As measured, Pb (Fm-3m) has a C12 of 39 GPa (single crystal, 300 K). Within WC, cubic elemental lead (space group Fm-3m, No. 225) is found to have a density of states within about 0.2 eV of the Fermi level of 0.492 states/eV per atom, a mean Fermi velocity of 14.35 10⁵ m/s and an elastic constant C12 of 42.09 GPa.
BaSrHf2O6 (space group P4/mmm) (on the lattice of BaSrTi2O6) was studied in HSE, where its computed band gap equals 5.41 eV.
Within GGA-PBEsol, rhombohedral HfTaCSi (space group R3m, No. 160) (biaxially strained by +2.4% in the (0001) plane) is found to have a density of states within about 0.2 eV of the Fermi level of 0.755 states/eV per atom and a mean Fermi velocity of 3.379 10⁵ m/s.
MnTe (space group P63/mmc) (+2.25% shear strain between [0001] and [11-20]) was studied in GGA-PBEsol, where its mean distance to the nearest neighbour equals 2.757 Å, its shortest distance from Mn to its first shell of neighbours equals 2.757 Å and its longest distance from Mn to its first shell of neighbours equals 3.119 Å.
Within r²SCAN, La3YO6 (space group Pm) (-1% biaxial strain in the (001) plane) (remark: doubtful) is found to have a hole mass (harmonic mean over directions) of 1.631 m_e.
Within PET-OMAD-S (machine-learned potential), trigonal Ti3V3Al2C4 (space group P3m1, No. 156) (remark: without LO-TO splitting) is found to have a highest zone-center phonon frequency of 671 cm⁻¹.
Within GGA-PBE, rhombohedral Mo3C2P (space group R32, No. 155) (+2% biaxial strain in (0001), no Poisson relaxation) is found to have a density of states within about 0.2 eV of the Fermi level of 0.295 states/eV per atom, an energy relative to the unstrained cell of 16.16 meV/atom and a mean in-plane stress, positive in tension of 11.14 GPa.
orthorhombic Ga2AlN3 (space group Imm2, No. 44) (-1% uniaxial deformation along [010]) was studied in r²SCAN, where its hole mass (harmonic mean over directions) equals 0.529 m_e, its energy relative to the unstrained cell equals 1.088 meV/atom and its uniaxial stress, positive in tension equals -3.171 GPa.
Within DFT-LDA, monoclinic InBAl2Sb4 (space group Pm, No. 6) is found to have a shear modulus (Hill average) of 31.72 GPa and a Young's modulus (Hill average) of 81.04 GPa.
Within GGA-PBEsol, orthorhombic ordered Si0.5Ge0.5 (space group Pmma, No. 51) (sheared by +1.8% between the [010] and [100] axes) is found to have a lowest optical phonon at the zone centre (negative if imaginary) of 92.47 cm⁻¹.
Within GGA-PBEsol, trigonal BaSi2 (space group P-3m1) (-3% biaxial strain in the (0001) plane) is found to have a density of states within about 0.2 eV of the Fermi level of 0.301 states/eV per atom and a mean Fermi velocity of 5.606 10⁵ m/s.
When AlN (F-43m) is measured, a = 4.38 Å (zincblende). When AlN (phase not stated) is measured, the density is 3.26 g/cm³ (298 K, hexagonal). zinc blende aluminium nitride was studied in GGA-PBE, where its density equals 3.194 g/cm³, its mean distance to the nearest neighbour equals 1.906 Å, its lattice constant a equals 4.401 Å and its mean distance from the N site to its 4 nearest neighbours equals 1.906 Å.
Within GGA-PBEsol, monoclinic PbZn3Se2Te2 (space group Cm, No. 8) (biaxially strained by +2.4% in the (010) plane) is found to have an energy relative to the unstrained cell of 6.562 meV/atom and a mean in-plane stress, positive in tension of 1.665 GPa.
spinel CdY2Se4 (sheared by +2.25% between the [110] and [001] axes) was studied in r²SCAN, where its mean distance to the nearest neighbour equals 2.725 Å, its shortest distance from Se to its first shell of neighbours equals 2.666 Å and its longest distance from Se to its first shell of neighbours equals 2.862 Å.
B2 CoAl (space group Pm-3m) was studied in DFT-LDA (remark: doubtful), where its net magnetic moment equals 0.00 μB per atom.
Within GGA-PBE, orthorhombic NbOTe (space group Cmmm, No. 65) is found to have a formation energy of -1.20 eV per atom.
FeSn2 (space group Fmmm) (-2% uniaxial strain along [001]) was studied in CHGNet 0.3.0 (machine-learned potential), where its energy relative to the unstrained cell equals 1.296 meV/atom and its uniaxial stress, positive in tension equals -1.124 GPa.
Within PET-OMat-S (machine-learned potential), SrMnTiSe4 (space group Imma) (+3% biaxial strain in the (001) plane, other dimensions held) is found to have an energy relative to the unstrained cell of 13.72 meV/atom and a mean in-plane stress, positive in tension of 2.623 GPa.
Within GGA-PBE, Sc2CO (space group R3m) is found to have a volume of 15.2 Å³ per atom.
monoclinic WMoS2Se2 (space group Cm, No. 8) (biaxially strained by +0.5% in the (100) plane) was studied in DFT-LDA, where its energy relative to the unstrained cell equals 0.766 meV/atom and its mean in-plane stress, positive in tension equals 1.303 GPa.
tetragonal AuNiO2 (space group P-4m2, No. 115) (+3.6% uniaxial deformation along [110]) was studied in GGA-PBEsol, where its volume equals 11.9 Å³ per atom.
Within vdW-DF-C09, monoclinic MnNiP2S6 (space group C2, No. 5) is found to have a net magnetic moment of 0.30 μB per atom.
Within PET-OMat-S (machine-learned potential), monoclinic Pd3CoB4 (space group Pm, No. 6) is found to have a formation energy of -0.05 eV per atom.
Within PET-OMat-S (machine-learned potential), hexagonal PdAg (space group P-6m2, No. 187) is found to have a volume of 16.4 Å³ per atom.
cubic perovskite yttrium monoaluminate was studied in SevenNet-0 (machine-learned potential), where its lowest optical phonon at the zone centre (negative if imaginary) equals -92.48 cm⁻¹.
Within GGA-PBEsol, orthorhombic CuHfTiSb3 (space group Pmm2, No. 25) is found to have a density of states within about 0.2 eV of the Fermi level of 0.654 states/eV per atom.
PtNi3Ge2Si2 (space group Pm) (at 3 GPa) was studied in DFT-LDA, where its volume equals 12.8 Å³ per atom.
Within MACE-MPA-0 (machine-learned potential), orthorhombic Pb2YInSe5 (space group Cmc21, No. 36) (remark: without LO-TO splitting) is found to have a highest zone-center phonon frequency of 231 cm⁻¹.
ZrMoC2 (space group P4/mmm) (on the lattice of TaMoC2) was studied in WC, where its density of states within about 0.2 eV of the Fermi level equals 0.392 states/eV per atom and its mean Fermi velocity equals 6.599 10⁵ m/s.
Experiment gives unstrained Ca2TiSiO6 (Fm-3m) a volume of 10.17 Å³/atom (diffraction). tetragonal Ca2TiSiO6 (space group P4/mmm, No. 123) (+1% uniaxial deformation along [110]) was studied in GGA-PBEsol, where its volume equals 10.4 Å³ per atom.
Within LAK, orthorhombic AgLiTa2S6 (space group Cmmm, No. 65) is found to have a density of states within about 0.2 eV of the Fermi level of 0.112 states/eV per atom.
orthorhombic Hf2TiNbN4 (space group Pmn21, No. 31) (biaxially strained by -2% in the (001) plane) was studied in GGA-PBE, where its density of states within about 0.4 eV of the Fermi level equals 0.344 states/eV per atom, its energy relative to the unstrained cell equals 17.43 meV/atom and its mean in-plane stress, positive in tension equals -12.89 GPa.